Simulation summary

[PBEsol] Bi2NaRbSe4 (C2, #5): cell volume per atom = 31.1 Å³/atom
[PBEsol] hexagonal diamond Si (P63/mmc, #194), biaxial ε∥ = +1%, (11-20) plane: cell volume per atom = 20.3 Å³/atom [measured: unstrained Si (Fd-3m): volume 20.02 Å³/atom (diffraction)]